First-principles data

compound & space group & case & method & remark & result & experiment \\
\hline
AlPSe3 & R-3 & - & r2SCAN+rVV10 & - & DOS within ~0.2 eV of EF 0.540 states/eV per atom & - \\
CrTi3HfN5 & I4mm & - & AM05 & - & DOS within ~0.2 eV of EF 0.370 states/eV per atom; electron spin polarization in an energy window around EF -11.72 %; largest local spin magnetic moment μ_spin 2.335 μB & - \\
AgMo & Cmmm & - & TPSS & - & DOS within ~0.2 eV of EF 0.724 states/eV per atom; ⟨vF⟩ 5.434 10⁵ m/s & - \\
Mn2Cu3 & C2/m & +3% biaxial strain in the (001) plane & PW91 & - & DOS within ~0.2 eV of EF 0.697 states/eV per atom; electron spin polarization in an energy window around EF -25.58 %; largest local spin magnetic moment μ_spin 3.035 μB & - \\
FeCoPtNi & Pmm2 & -0.8% uniaxial strain along [010] & DFT (PBEsol) & - & DOS within ~0.2 eV of EF 1.024 states/eV per atom; ⟨vF⟩ 2.780 10⁵ m/s; electron spin polarization in an energy window around EF -59.79 %; largest local spin magnetic moment μ_spin 2.746 μB; strain energy 0.306 meV per atom; uniaxial normal stress (compression negative) -0.903 GPa & - \\
RuPdZn2 & Pmm2 & +1% biaxial strain in the (010) plane, other dimensions held & DFT (PBEsol) & - & DOS within ~0.2 eV of EF 0.727 states/eV per atom; ⟨vF⟩ 3.572 10⁵ m/s & - \\
CuRuNb2 & P4/mmm & - & DFT (PBEsol) & - & DOS within ~0.2 eV of EF 0.807 states/eV per atom; ⟨vF⟩ 3.233 10⁵ m/s & - \\
Na3Cd2 & P4/mmm & at 2 GPa & DFT (PBEsol) & - & DOS within ~0.2 eV of EF 0.419 states/eV per atom & - \\
Mo3Nb3Ti2 & Pmm2 & (010) plane strained biaxially by +1.2% & DFT (r2SCAN) & - & DOS within ~0.2 eV of EF 1.219 states/eV per atom; strain energy 2.884 meV per atom; mean in-plane normal stress in the tension-positive convention 2.414 GPa & - \\
ZnCd2N2 & I4/mmm & uniaxial [110] strain of +1.5% & DFT (PBEsol) & - & DOS within ~0.2 eV of EF 0.096 states/eV per atom; strain energy 0.716 meV per atom; uniaxial normal stress (compression negative) 1.056 GPa & - \\
In3TiO6 & R3 & uniaxial [11-20] strain of +2.4% & DFT (PBEsol) & - & DOS within ~0.2 eV of EF 0.318 states/eV per atom; electron spin polarization in an energy window around EF 34.18 %; largest local spin magnetic moment μ_spin 0.213 μB; strain energy 3.665 meV per atom; uniaxial normal stress (compression negative) 4.026 GPa & - \\
NiO (nickel oxide) & - & two-dimensional structure, -2% in-plane biaxial strain & DFT (PBE) & doubtful & DOS within ~0.2 eV of EF 0.766 states/eV per atom; strain energy 20.78 meV per atom & - \\
TiTaRu2 & P4/mmm & +2% uniaxial strain along [001], other dimensions held & DFT (PBE) & - & DOS within ~0.2 eV of EF 0.846 states/eV per atom; ⟨vF⟩ 3.165 10⁵ m/s; strain energy 4.655 meV per atom; uniaxial normal stress (compression negative) 5.417 GPa & - \\
AuMn3La2Si4 & P-4m2 & (001) plane strained biaxially by +1.5% & DFT (PBEsol) & - & DOS within ~0.2 eV of EF 0.668 states/eV per atom; electron spin polarization in an energy window around EF -9.86 %; largest local spin magnetic moment μ_spin 3.012 μB & - \\
Ga2PSb & P3m1 & - & DFT (PBEsol) & - & DOS within ~0.2 eV of EF 0.051 states/eV per atom; Voigt–Reuss–Hill shear modulus 35.73 GPa; E_Hill 89.83 GPa; elastic stiffness coefficient c11 111.5 GPa; elastic stiffness coefficient c12 41.12 GPa; elastic stiffness coefficient c13 27.46 GPa & - \\
B2 PtAl & Pm-3m & - & DFT (PBEsol) & - & DOS within ~0.2 eV of EF 0.331 states/eV per atom; ⟨vF⟩ 10.07 10⁵ m/s & - \\
rutile tungsten dioxide & P42/mnm & (001) plane strained biaxially by -1.2% & DFT (LDA) & doubtful & DOS within ~0.2 eV of EF 0.260 states/eV per atom & - \\
In2Ni3Ag & P-6m2 & - & DFT (r2SCAN) & - & DOS within ~0.2 eV of EF 0.551 states/eV per atom & - \\
AlIn3Sb3As & Pmmm & - & DFT (LDA) & - & DOS within ~0.2 eV of EF 0.517 states/eV per atom & - \\
WTaSi4 & Cmmm & uniaxial [001] strain of -2.25% & DFT (r2SCAN) & - & DOS within ~0.2 eV of EF 0.226 states/eV per atom; strain energy 10.32 meV per atom; uniaxial normal stress (compression negative) -10.51 GPa & - \\
Ta2NbZrSi4 & Pmmm & at 6 GPa & WC & - & DOS within ~0.2 eV of EF 0.454 states/eV per atom & - \\
In5PSb4 & R3m & - & rSCAN & doubtful & DOS within ~0.2 eV of EF 0.035 states/eV per atom & - \\
rutile-type copper(II) fluoride & P42/mnm & (001) plane strained biaxially by +2.4% & DFT (PBEsol) & - & DOS within ~0.2 eV of EF 0.348 states/eV per atom; electron spin polarization in an energy window around EF -99.00 %; largest local spin magnetic moment μ_spin 0.729 μB; strain energy 1.960 meV per atom; mean in-plane normal stress in the tension-positive convention 1.098 GPa & CuF2 (P21/c): ordered moment = 0.75 μB (for Cu, at 1.9 K, by neutron diffraction, on a powder) \\
Sn4AgAuNi4 & Pm & - & DFT (r2SCAN) & - & DOS within ~0.2 eV of EF 0.324 states/eV per atom & - \\